Calculated properties

Calculations on Ti₂W₁₀Al₃Cu (space group Fmm2) (biaxially strained by +4.5% in the (001) plane) with EAM (force field) yield a strain energy Es of 96.44 meV atom⁻¹ and an average in-plane normal stress (+ tensile, − compressive) of 19.57 GPa.

With PET-OMat-S (machine-learned potential), we obtain for FePd₂Se₂ (space group Ibam) a cell volume per atom of 16 Å³ per atom.

Calculations on rhombohedral perovskite BiAlO₃ (uniaxial [112̄0] strain of -1.2%) with MS2 yield a me* of 0.35 m_0.

Calculations on Ag4Au5Pd (space group P2/m) with PET-OMat-S (machine-learned potential) yield a Hill shear modulus of 24.12 GPa, a Hill-averaged Young's modulus of 67.63 GPa, a VRH Poisson's ratio of 0.402, a polycrystalline longitudinal elastic wave velocity vl of 3.190 km s⁻¹, a transverse sound velocity vt of the polycrystalline aggregate of 1.293 km s⁻¹ and a ΘD (elastic) of 167.8 K.

Calculations on TiSnSSe₃ (space group Cm) (biaxially strained by -1% in the (100) plane) with r²SCAN-L yield a DOS near EF (about ±0.2 eV) of 0.239 states/eV per atom.

When unstrained Sr2CuWO6 (I4/m) is measured, the volume is 12.32 Å³/atom (diffraction). With DFT (r2SCAN), we obtain for Sr2CuWO6 (space group I4/m) (-1.5% biaxial strain in the (100) plane) a cell volume per atom of 12 Å³ per atom.

In experiments on unstrained CaTiO3 (I4/mcm), the volume is 11.76 Å³/atom (298 K, diffraction). With SCAN, we obtain for tetragonal calcium titanium trioxide (space group I4/mcm) (uniaxial [001] strain of -1.5%) a cell volume per atom of 11 Å³ per atom.

With SevenNet-0 (machine-learned potential), we obtain for MgMn₂C (space group R3m) a Hill shear modulus of 48.62 GPa, a Hill-averaged Young's modulus of 133.5 GPa, a C11 of 233.3 GPa, a C12 of 137.5 GPa, a C13 of 146.7 GPa and a C33 of 253.2 GPa.

Calculations on Hf₃TaS₂Te₅Se (space group Pm) (biaxially strained by +3% in the (010) plane) with rVV10 yield a cell volume per atom of 29 Å³ per atom.

With GFN1-xTB (tight binding), we obtain for Ir₇Ga (space group Fm3̄m) a frequency of the lowest Γ-point optical mode (negative values denote imaginary frequencies) of 70.85 1/cm.

Calculations on SrAl₂SnO₆ (space group P4/mmm) with DFT (PBEsol) yield a cell volume per atom of 10 Å³ per atom.

Calculations on Nb₆AgAu₃ (space group Amm2) with DFT (PBEsol) yield a ΔEf of -0.1 eV per atom.